Computed values

With HSEsol, we obtain for Ba1 O5 Sm2 Zn1 in Pnma a formation enthalpy of -3.01 eV atom⁻¹.
In the lab, Na2Se (Fm-3m) shows a = 6.823 Å (antifluorite). Calculations on antifluorite sodium selenide with PBE+D3 yield a lattice parameter along the a axis of 6.707 Å.
With optB88-vdW, we obtain for δ-MoN in P63mc a C33 of 719 GPa, a C44 of 249 GPa and a C66 of 167 GPa.
Experiment gives CuAlSe2 (I-42d) a band gap of 2.67 eV (295 K). With PBE0, we obtain for chalcopyrite CuAlSe2 in I-42d a calculated minimum vertical gap between the valence and conduction bands of 2.93 eV.
As measured, Cr (Im-3m) has a = 2.885 Å (bcc, 293 K). Calculations on Cr (chromium) in Im-3m with vdW-DF-cx yield a lattice parameter along the a axis of 2.826 Å.
As measured, PtSe2 (P-3m1) has a = 3.728, c = 5.081 Å (Cd(OH)2 type, 293 K, X-ray powder diffraction). Calculations on PtSe2 (platinum diselenide) in P-3m1 with r2SCANh yield a lattice parameter along the a axis of 3.700 Å and a lattice parameter c of 5.917 Å.
In experiments on NaMnF3 (Pnma), a = 5.747, b = 8.004, c = 5.548 Å (diffraction, on the paper's own axes). Calculations on NaMnF3 (sodium manganese trifluoride) in Pnma with revPBE+D3 yield a lattice parameter along the a axis of 5.823 Å, a b of 8.095 Å and a lattice parameter c of 5.599 Å.
In experiments on CaB6 (Pm-3m), a = 4.148 Å (CaB6 type, X-ray diffraction). With B3LYP, we obtain for CaB6 in Pm-3m a lattice parameter along the a axis of 4.145 Å.
In the lab, Mg4Ta2O9 (P-3c1) shows a volume of 10.82 Å³/atom (diffraction). Calculations on corundum-type Mg4Ta2O9 in P-3c1 with r²SCAN yield a V/N of 10.8 A^3/atom.
With SCAN, we obtain for A15 Cr3Ga in Pm-3n a spin moment at the Cr site of 2.88 μB.
Calculations on Ba2 Cl2 Cu3 O4 in I4/mmm with r2SCAN+D4 yield a vL of 4.44 km s⁻¹, a shear wave velocity of 2.37 km s⁻¹ and a Debye temperature of 272 K.
In experiments on B2 Ce1 Co3 (P6/mmm), the Debye temperature is 278 K (calorimetric, specific heat). Calculations on B2 Ce1 Co3 in P6/mmm with optB86b-vdW yield a vL of 6.58 km s⁻¹, a shear wave velocity of 3.69 km s⁻¹ and a Debye temperature of 549 K.
Measurements on ZnCo2O4 (spinel, Fd-3m) find a highest zone-centre phonon of 686.31 cm⁻¹ (A1g, highest Raman mode, cation-disordered electrodeposited film, Raman spectroscopy). With PBEsol, harmonic, on the crystal relaxed again in that, we obtain for ZnCo2O4 in Fd-3m (remark: without LO-TO splitting) a maximum zone-center phonon frequency (no LO-TO splitting) of 698 1/cm.
Experimentally, NiO (Fm-3m) has a zone-centre TO phonon of 401 cm⁻¹ (298 K, infrared absorption). With B3LYP, we obtain for rock-salt nickel oxide a TO phonon wavenumber at the Brillouin zone centre of 348 1/cm.
Calculations on Ag2 Lu1 in I4/mmm with r2SCAN+rVV10 yield an energy of cohesion of 3.96 eV atom⁻¹.
When TbFeO3 (Pnma) is measured, the electronic permittivity is 4.79 (orthorhombic perovskite, single crystal, along b, 300 K, infrared reflectivity fit). With HSE06, we obtain for orthorhombic perovskite terbium orthoferrite (structure from r2SCAN relaxation) (remark: on the structure from r²SCAN) an electronic part of the relative permittivity (εel) of 5.01.
Measurements on VB2 (P6/mmm) find a formation enthalpy of -203.9 kJ/mol (hexagonal). Calculations on AlB2-type vanadium diboride in P6/mmm with r2SCAN+D4 yield a formation enthalpy of -0.82 eV atom⁻¹.
In experiments on Li(H2SeO3)(HSeO3) (Pc), the formation enthalpy is -1371.7 kJ/mol (single crystal, 298.15 K, solution calorimetry). Calculations on Li(H2SeO3)(HSeO3) (lithium trihydrogen selenite) in Pc with vdW-DF3-opt2 yield a formation enthalpy of -1.14 eV atom⁻¹.
With r2SCAN+rVV10, we obtain for MnP-type chromium arsenide a formation enthalpy of -0.41 eV atom⁻¹.
With r²SCAN, we obtain for Al1 Ni1 Y1 in P-62m a V/N of 18.1 A^3/atom.
When LiF (Fm-3m) is measured, the band gap is 14.2 eV. With SCAN, we obtain for griceite (lithium fluoride) a calculated minimum vertical gap between the valence and conduction bands of 10.30 eV.
Measurements on Mg2Si (Fm-3m) find a bulk modulus of 55 GPa. With PET-OMat, Reuss's bound at 300 K, on a structure that the potential relaxed and DFT didn't, we obtain for Mg2Si in Fm-3m a bulk modulus B of 52 GPa.
With G₀W₀@r2SCAN, plus r2SCAN's shift by spin-orbit coupling, we obtain for orthorhombic strontium zirconate in Pnma (structure from r2SCAN relaxation) a calculated minimum vertical gap between the valence and conduction bands of 5.93 eV.
As measured, MnS2 (Pa-3) has a volume of 18.76 Å³/atom (diffraction). Calculations on hauerite (manganese disulfide) in Pa-3 with MACE-MPA-0 (a learned potential that was trained on PBE), at its own relaxed structure and not DFT's yield a V/N of 18.2 A^3/atom.